Calculations on rhombohedral Ag2NbO6Ta (R3, No. 146) with HSE06 yield a computed band-gap energy of 3.20 eV.
Calculations on trigonal MoSe2Te2W (P3m1, No. 156) with HSE06 yield a computed band-gap energy of 0.93 eV.
Calculations on tetragonal AgReS4 (I4_1/amd, No. 141) with HSE06@PBE yield a computed band-gap energy of 2.02 eV.
Calculations on sulvanite Cu3NbSe4 with HSE06 yield a computed band-gap energy of 2.27 eV. Experimentally, it has a band gap of 2.17 eV (powder, diffuse reflectance edge).
With LDA, we obtain for CuAu-I AlAs2Ga (+2% uniaxial deformation along [001]) a computed band-gap energy of 0.94 eV.
With PBE, we obtain for monoclinic Nb2P3Ta (P2/m, No. 10) a computed band-gap energy of 0.00 eV.
With LDA, we obtain for tetragonal Hf2O6Ti (I4/mmm, No. 139) a computed band-gap energy of 1.33 eV.
Calculations on Pb3SnS2Se2 (Pmmm) with WC yield a computed band-gap energy of 0.00 eV.
With HSE06@PBE, we obtain for orthorhombic AuCl6Cs2In (Pmn2_1, No. 31) (8 GPa) a computed band-gap energy of 2.41 eV.
Calculations on Mg2GeSiO6 (R3) (-1.2% biaxial strain in the (0001) plane) with LDA yield a computed band-gap energy of 4.87 eV.
Calculations on orthorhombic GeS (Pnma) (+2.4% biaxial strain in the (100) plane, other dimensions held) with revPBE yield a computed band-gap energy of 1.41 eV. Measurements on unstrained GeS (Pnma) find a band gap of 1.59 eV (single crystal, room-temperature absorption).
With HSE06@PBE, we obtain for orthorhombic HfO8Si2Sn (Imm2, No. 44) ((001)-plane biaxial strain: +0.8%) a computed band-gap energy of 4.79 eV.
Calculations on trigonal Ge2SbScTe5 (P3m1, No. 156) with rev-vdW-DF2 yield a computed band-gap energy of 0.40 eV.
Calculations on trigonal F3Li2Na (P-3m1, No. 164) with PBEsol yield a computed band-gap energy of 7.31 eV.
With PBEsol, we obtain for orthorhombic O13Pb4Sb2Zr2 (Imm2, No. 44) (-1.2% uniaxial deformation along [100]) a computed band-gap energy of 1.49 eV.
Calculations on monoclinic HfO8Ti2Zr (Cm, No. 8) with r2SCAN (remark: doubtful: the cell may not be fully relaxed) yield a computed band-gap energy of 2.61 eV.
Calculations on monoclinic CdCu2O4Sn (C2/m, No. 12) ((001)-plane biaxial strain: -2%) with PBEsol+U yield a computed band-gap energy of 0.56 eV.
With PBE0, we obtain for rhombohedral AlGa3O6 (R3, No. 146) a computed band-gap energy of 5.51 eV. In the lab, Al0.5Ga1.5O3 (alloy, monoclinic beta, C2/m) shows a band gap of 5.15 eV (film, XPS energy loss onset).
Calculations on trigonal N3NbTa2 (P3m1, No. 156) with r2SCAN yield a computed band-gap energy of 0.00 eV.
With LDA, we obtain for alpha-MnTe (P63/mmc) (-2% biaxial strain in the (0001) plane) a computed band-gap energy of 0.00 eV. Measurements on unstrained MnTe (hexagonal, P63/mmc) find an optical gap of 1.35 eV (80 K, optical absorption).
Calculations on tetragonal HfO4Zr (P-4m2, No. 115) with LDA (VWN) yield a computed band-gap energy of 4.15 eV.
With HSE06, we obtain for tetragonal O4TaTi (P-42_1m, No. 113) ((001)-plane biaxial strain: -1.5%) a computed band-gap energy of 1.79 eV.
Calculations on L12 NiPt3 (Pm-3m, No. 221) ((110)-plane biaxial strain: -2.4%) with PBE+rVV10L yield a computed band-gap energy of 0.00 eV.
Calculations on hexagonal CdSe2Zn (P6_3mc, No. 186) with HSE06 yield a computed band-gap energy of 1.42 eV. Measurements on CdSe2Zn (alloy, F-43m) find a band gap of 2.1 eV (experimental value quoted from Adachi's 2009 compilation).
With SCAN, we obtain for cubic CsPbBr3 (Pm-3m) (at 0.5 GPa) a computed band-gap energy of 1.95 eV.
With B3LYP, we obtain for rutile O2Sn (P4_2/mnm, No. 136) a computed band-gap energy of 2.88 eV. Experiment gives it a band gap of 3.6 eV (tetragonal).
With PBE, we obtain for tetragonal K2O6WZr (P4/mmm, No. 123) (12 GPa) a computed band-gap energy of 0.00 eV.
With GW (G0W0@PBE), we obtain for cubic O2Zr a computed band-gap energy of 4.78 eV. In the lab, it shows a band gap of 5.8 eV (cubic fluorite, indirect).
Calculations on monoclinic LaNb2O8Y (C2, No. 5) (-1.5% uniaxial deformation along [010]) with HSEsol yield a computed band-gap energy of 5.21 eV.
With r²SCANh, we obtain for hexagonal GaInTe2 (P-6m2, No. 187) ((0001)-plane biaxial strain: +0.8%) a computed band-gap energy of 0.78 eV.
Calculations on cubic Pb4S3Se (Pm-3m, No. 221) with PBEsol (remark: doubtful: the gap is so narrow that the bands may be crossed or inverted) yield a computed band-gap energy of 0.13 eV.
Calculations on tetragonal Ca2O6SnTi (P4/mmm, No. 123) with WC yield a computed band-gap energy of 1.85 eV.